DFT results

Task: estimate the DFT (PBE) result for Tl6TaNbS4Se4 [Cmm2].
Answer: formation energy -0.64 eV per atom

Task: estimate the DFT (PBEsol) result for rhombohedral MgSnAs2 [R3m].
Answer: formation energy -0.22 eV per atom

Q: What does r²SCAN+D3(BJ) give for an atomically thin sheet of kawazulite (Bi2Te2Se) (3 monolayers)?
A: The electron effective mass is 0.10 electron masses.

Task: estimate the DFT (PBEsol) result for trigonal SrAl2Si2 [P-3m1].
Answer: lattice constant a 4.178 Å and lattice constant c 7.329 Å
As measured, it has a = 4.19, c = 7.429 Å (trigonal CaAl2Si2-type, powder XRD).

Task: estimate the DFT (PBEsol) result for a neutral H interstitial in CuO [P42/mmc] (32-atom cell, O-rich).
Answer: formation energy 0.21 eV

Task: estimate the DFT (PBE) result for orthorhombic SnHf2SiO8 [Pmmm].
Answer: calculated widest gap near the Fermi level 1.843 eV and calculated gap between filled and empty levels 1.843 eV

Q: What does DFT (PBE) give for orthorhombic Ba5Sn3 [Fmmm]?
A: The density of states within about 0.4 eV of the Fermi level is 0.602 states/eV per atom.

Task: estimate the r2SCAN meta-GGA result for Al2InGa5As8 [Cm].
Answer: mean distance from In to its 4 nearest neighbours 2.605 Å and mean distance from Al to its 4 nearest neighbours 2.455 Å

Q: What does DFT-LDA give for the (10-10) face of trigonal W2Mo [P-3m1] (thickness t = 3.8 Å)?
A: The surface energy is 3.73 J/m².

Q: What does optB86b-vdW give for thortveitite-type In2Ge2O7 [C2/m]?
A: The calculated smallest direct gap is 1.738 eV.
Measurements on it find a band gap of 4.43 eV.

Task: estimate the DFT (PBE) result for trigonal Ga3NPAs [P3m1].
Answer: formation energy -0.15 eV per atom

Q: What does HSE03 give for the (111) surface of antifluorite Na2S [Fm-3m] (11.3 Å film)?
A: The calculated band gap is 3.12 eV.

Task: estimate the r2SCAN meta-GGA result for La2ScAlO6 [R-3].
Answer: calculated widest gap near the Fermi level 4.903 eV and calculated gap between filled and empty levels 4.903 eV

Task: estimate the r2SCAN meta-GGA result for an atomically thin sheet of Hf2Zr2SeS3Te4 (remark: doubtful: so small a gap may close between the k-points).
Answer: calculated band gap 0.04 eV

Q: What does DFT-LDA give for an atomically thin sheet of trigonal InGaSeTe [P3m1] (4 monolayers) (remark: doubtful)?
A: The electron affinity is 4.44 eV.

Q: What does r2SCAN meta-GGA give for a neutral titanium-on-hafnium antisite in monoclinic HfZr2TiN4 [P2/m] (cell size N_atoms = 32)?
A: The mean outward shift of the defect site's first shell of neighbours is -0.019 Å and the largest shift of a host atom is 0.047 Å.